With DFT (PBE), we obtain for LiAgMn2O4 in No. 10 (AFM, alternating (100) planes) a cell volume per atom of 11.2 Å^3/atom. With DFT (PBE), we obtain for TmNi10Ge2 in No. 129 a cell volume per atom of 12.3 Å^3/atom. Calculations on In2AlAs3 in No. 164 with PET-OMat-S (machine-learned potential) yield a cell volume per atom of 22.0 Å^3/atom. With PBE+D3(BJ), we obtain for MoReS4 in No. 187 a cell volume per atom of 17.0 Å^3/atom. Calculations on Fe9Pt2Pd in No. 123 with DFT-LDA yield a cell volume per atom of 11.9 Å^3/atom. With DFT (PBE), we obtain for ordered GaAs0.5Sb0.5 in No. 156 a cell volume per atom of 26.9 Å^3/atom. With DFT (PBEsol), we obtain for B11 TiAg in No. 129 a cell volume per atom of 16.6 Å^3/atom. Measurements on TiAg (P4/mmm) find a volume of 17.17 Å³/atom (diffraction). With DFT (PBEsol), we obtain for LaAu3SiAl in P2/m (-3% uniaxial strain along [100]) a cell volume per atom of 18.8 Å^3/atom. Calculations on SrCaSn2O6 in No. 123 with MACE-MPA-0 (machine-learned potential) yield a cell volume per atom of 13.7 Å^3/atom. Calculations on Li2SbOF5 in P31 with DFT (PBE) yield a cell volume per atom of 11.5 Å^3/atom. Calculations on tungsten trisulfide (WS3) in No. 191 with DFT (PBEsol) yield a cell volume per atom of 27.3 Å^3/atom. With DFT (PBEsol), we obtain for η2-AlCu (relaxed from C2/m) a cell volume per atom of 13.6 Å^3/atom. As measured, it has a volume of 14.03 Å³/atom (diffraction). Calculations on brookite TiO2 in Pbca with GFN1-xTB (tight binding) yield a cell volume per atom of 9.6 Å^3/atom. Experiment gives TiO2 (Pbca) a volume of 10.72 Å³/atom (diffraction). With DFT (PBEsol), we obtain for NiHgSn4 in No. 123 (at 6 GPa) a cell volume per atom of 23.3 Å^3/atom. With r2SCAN meta-GGA, we obtain for eta-AuSn4 in No. 68 a cell volume per atom of 25.3 Å^3/atom. In the lab, AuSn4 (Aea2) shows a volume of 24.84 Å³/atom (diffraction). With SCAN, we obtain for sudburyite (PdSb) in P63/mmc a cell volume per atom of 20.3 Å^3/atom. Experimentally, it has a volume of 20.10 Å³/atom (diffraction). Calculations on TaNbCN in P3m1 (-3.6% biaxial strain in the (10-10) plane) with PET-MAD-S 1.6 (machine-learned potential) yield a cell volume per atom of 13.3 Å^3/atom. With PET-OMAD-S (machine-learned potential), we obtain for Ag3CuI4 in No. 166 a cell volume per atom of 25.6 Å^3/atom. With PET-OMat-S+D3(BJ) (machine-learned potential), we obtain for tetragonal yttrium oxychloride in No. 129 a cell volume per atom of 16.6 Å^3/atom. Experimentally, it has a volume of 16.75 Å³/atom (diffraction). Calculations on Zr2SnSiO8 in No. 119 (+1% (001) biaxial strain) with CHGNet 0.3.0+D3(BJ) (machine-learned potential) yield a cell volume per atom of 12.5 Å^3/atom. Calculations on HfWS2Se2 in No. 156 with PBE+D3(BJ) yield a cell volume per atom of 20.5 Å^3/atom. With PBE+D3(BJ), we obtain for SbNbP2I2 in No. 187 a cell volume per atom of 23.4 Å^3/atom. With DFT (PBEsol), we obtain for Fe2Co6NiSi3 in No. 139 (uniaxially strained by -2% along [100]) a cell volume per atom of 10.5 Å^3/atom. Calculations on La2CuTiS6 in No. 225 with SevenNet-0 (machine-learned potential) yield a cell volume per atom of 20.3 Å^3/atom.